Computed values

Within DFT (PBE), monoclinic Cu<sub>2</sub>V<sub>2</sub>O<sub>7</sub> (C2/m) is found to have a hole conductivity effective mass (directional harmonic mean) of 3.500 m₀ and a maximum atom-resolved spin moment of 0.494 μ_B. Experimentally, Cu2V2O7 (Fdd2) has an ordered moment of 0.93 μB (for Cu, neutron diffraction).

orthorhombic Ba<sub>2</sub>ZnS<sub>3</sub> (Pnma) (-0.5% biaxial strain in the (001) plane) was studied in WC, where its hole conductivity effective mass (directional harmonic mean) equals 0.670 m₀, its total energy per atom referenced to zero strain equals 0.340 meV/atom and its half-trace of the in-plane stress tensor (compression negative) equals -0.453 GPa.

Within RPBE, rock salt RbBr (Fm-3m) is found to have a hole conductivity effective mass (directional harmonic mean) of 1.948 m₀.

Within DFT (PBE), rhombohedral GaAlO<sub>3</sub> (R3c) is found to have a hole conductivity effective mass (directional harmonic mean) of 1.528 m₀.

Within DFT (PBE), AgCuBr2 (P3m1) is found to have a hole conductivity effective mass (directional harmonic mean) of 0.494 m₀.

ScBN2 (Cm) was studied in rev-vdW-DF2 (remark: doubtful), where its hole conductivity effective mass (directional harmonic mean) equals 0.917 m₀.

monoclinic Zn<sub>2</sub>GaAl<sub>3</sub>O<sub>8</sub> (Cm) (+0.75% biaxial strain in the (001) plane) was studied in PBEsol+D3(BJ) (remark: doubtful), where its hole conductivity effective mass (directional harmonic mean) equals 1.506 m₀.

orthorhombic KBiHf<sub>2</sub>O<sub>6</sub> (Amm2) (+0.75% biaxial strain in the (100) plane) was studied in DFT (PBEsol), where its hole conductivity effective mass (directional harmonic mean) equals 1.742 m₀, its total energy per atom referenced to zero strain equals 1.201 meV/atom and its half-trace of the in-plane stress tensor (compression negative) equals 2.076 GPa.

SnSiGeO6 (P2) (at 4 GPa) was studied in DFT-LDA (remark: doubtful), where its hole conductivity effective mass (directional harmonic mean) equals 2.226 m₀.

Within DFT-LDA, brannerite-type ZnV2O6 (C2/m) (-1.2% uniaxial strain along [010]) is found to have a hole conductivity effective mass (directional harmonic mean) of 1.123 m₀, a total energy per atom referenced to zero strain of 0.953 meV/atom and a uniaxial tensile stress (negative in compression) of -2.446 GPa.

cubic PbZrO3 (Pm-3m) was studied in DFT (PBE) (remark: doubtful), where its hole conductivity effective mass (directional harmonic mean) equals 1.633 m₀.

LiNbO3-type MgSiO<sub>3</sub> (+2.4% biaxial strain in the (0001) plane) was studied in WC, where its hole conductivity effective mass (directional harmonic mean) equals 1.825 m₀.